Q: What does DD-r2SCANH with spin-orbit coupling give for kesterite copper zinc tin sulfide?
A: The theoretical energy band gap is 1.21 eV.

Task: estimate the r2SCAN+rVV10 result for a (101)-oriented surface of Sn₂Cd₂SbP₃ (C2).
Answer: VBM depth below vacuum (semi-local functional) 5.15 eV and semi-local DFT electron affinity (EA) 4.68 eV

Q: What does r²SCAN give for ordered Hf₀.₅Ti₂.₅N₂ (C2/m)?
A: The modulus of rigidity (G) is 126 GPa and the Young's modulus is 315 GPa.

Q: What does r²SCAN give for a (131)-oriented surface of Ni₅Ge₃ (C2/c) (no spin)?
A: The surface energy is 1.47 J/m2.

Q: What does DD-r2SCANH with spin-orbit coupling give for ordered AlSb₀.₅P₀.₅ (I4̄2d)?
A: The minimum direct energy gap less the fundamental gap with the dielectric-dependent hybrid DD-r²SCANH is 0.00 eV.

Task: estimate the HSE result for GdRbO₂ (R3̄m).
Answer: theoretical minimum direct band gap 4.99 eV and theoretical band gap with SOC 4.96 eV

Q: What does RPBE give for a (0001)-oriented surface of PdRh (R3̄m)?
A: The DFT (RPBE) adsorption energy for H* is -0.221 eV, the adsorption energy of CO calculated with the RPBE functional is -1.20 eV and the ΔE_H* − ΔE_CO* from RPBE is 0.98 eV.

Q: What does GGA-PBEsol give for Ta₂TiSe₄ (C2/m)?
A: The ρ is 9.03 g/cc, the E_compound − E_competing phases is 49 meV atom⁻¹ and the D(EF) is 0.47 per eV per atom.

Q: What does G0W0 with spin-orbit coupling give for zinc-blende aluminum arsenide (F4̄3m)?
A: The theoretical energy band gap is 2.34 eV.
As measured, it has a band gap of 2.16 eV (approximate).

Q: What does r2SCAN+U give for TaFeMn₂O₆ (R3)?
A: The maximum local moment m_max is 4.15 μB, the μ_0M_s is 0.51 T and the energetic preference for ferromagnetism over the lowest-lying alternative ordering is -114 meV per magnetic atom.

Q: What does HSE give for sanmartinite (zinc tungstate)?
A: The theoretical minimum direct band gap is 4.56 eV, the ρ is 7.85 g/cc and the E_compound − E_competing phases is 15 meV atom⁻¹.
In the lab, it shows a density of 7.872 g/cm³ (wolframite, 298 K, X-ray diffraction).

Task: estimate the r2SCAN+rVV10 result for PbSe2 (I4/mcm).
Answer: ρ 7.56 g/cc, E_compound − E_competing phases 30 meV atom⁻¹, atomisation energy per atom 3.25 eV per atom and D(EF) 0.01 per eV per atom

Q: What does r2SCAN+U, scaled to measurement give for chalcopyrite magnesium silicon nitride?
A: The Mn²⁺ emission energy (r2SCAN+U) is 1.99 eV.

Task: estimate the r²SCAN result for Ni₃Si₄ (C2/m).
Answer: modulus of rigidity (G) 82 GPa and Young's modulus 213 GPa

Q: What does r²SCAN give for HfMnLiSe₄ (Imma)?
A: The mean atomic volume is 23.2 A^3/atom.

Q: What does r²SCAN give for GaPdZr₄ (I422)?
A: The magnetic moment is 0.00 μB per atom.

Task: estimate the r²SCAN result for a (221)-oriented surface of PbPd₃ (Pm3̄m).
Answer: work function 4.40 eV

Q: What does an estimate of Ce³⁺'s light (PBEsol ΔSCF and a learned potential's force constants, scaled to measurement) give for GdBaCl₅ (C2/c)?
A: The estimated Eem (Ce³⁺, 5d→4f) is 3.40 eV.

Task: estimate the r²SCAN result for an interstitial hydrogen atom in Zn₃Au₂Ba (C2/m).
Answer: E_bind (single H interstitial) 0.14 eV, volume change on inserting one H atom 4.6 Å^3 and change in total magnetic moment of the cell on adding one H atom 0.00 μB

Q: What does r2SCAN+rVV10 give for Lu₂CaO₄ (Pnma)?
A: The formation enthalpy is -3.71 eV per atom.

Task: estimate the r2SCAN+rVV10 result for Y₅Sb₃ (P6₃/mcm).
Answer: mean atomic volume 27.3 A^3/atom

Q: What does r2SCAN+rVV10 give for hafnium tritelluride (Cmcm)?
A: The ρ is 8.29 g/cc, the E_compound − E_competing phases is 239 meV atom⁻¹, the atomisation energy per atom is 4.05 eV per atom and the D(EF) is 0.26 per eV per atom.

Q: What does r²SCAN give for Zn₂Hg₃Cu₁₀Ge₅S₂₀ (C2)?
A: The ρ is 5.09 g/cc, the E_compound − E_competing phases is 3 meV atom⁻¹ and the atomisation energy per atom is 3.49 eV per atom.

Q: What does r²SCAN give for Al₃Ag₂Ca (P6/mmm)?
A: The magnetic moment is 0.00 μB per atom.

Task: estimate the a search for hops corrected in HSE06 (with a learned potential, which alone relaxed some or all structures) result for columbite-type Ti₂ZrO₆ (ion: O, by: vacancy, directions: 1).
Answer: V_O hopping barrier E_mig for the easiest percolating pathway at the HSE06 level 0.88 eV

Task: estimate the r²SCAN result for CoBa₂O₄ (I4/mmm).
Answer: modulus of rigidity (G) 45 GPa and Young's modulus 115 GPa

Task: estimate the r²SCAN result for CeMgN2 (R-3m).
Answer: formation enthalpy -1.27 eV per atom

Task: estimate the r²SCAN result for Mg2ZnS3 (Fdd2).
Answer: interband spacing to the next-higher band at the electron band edge 0.46 eV, minimum splitting between the top two valence bands near the VBM 0.00 eV, lowest hole effective mass in any crystal direction 1.28 m_e, highest hole effective mass in any crystal direction 1.42 m_e, depth of the highest opposite-spin valence state below the valence band maximum 0.00 eV and energy separation between the highest and second-highest valence bands at the VBM k-point 0.00 eV

Q: What does r2SCAN+rVV10 give for the (011) surface of SrTeO4 (P21/c)?
A: The surface energy is 0.81 J/m2.

Task: estimate the r2SCAN+rVV10 result for SnLiP (P6₃mc).
Answer: mean atomic volume 22.1 A^3/atom

Task: estimate the r²SCAN result for TiSc₂O₅ (Pnma).
Answer: formation enthalpy -3.60 eV per atom

Q: What does GGA-PBEsol give for GaIr₇ (Fm3̄m)?
A: The magnetic moment is 0.00 μB per atom.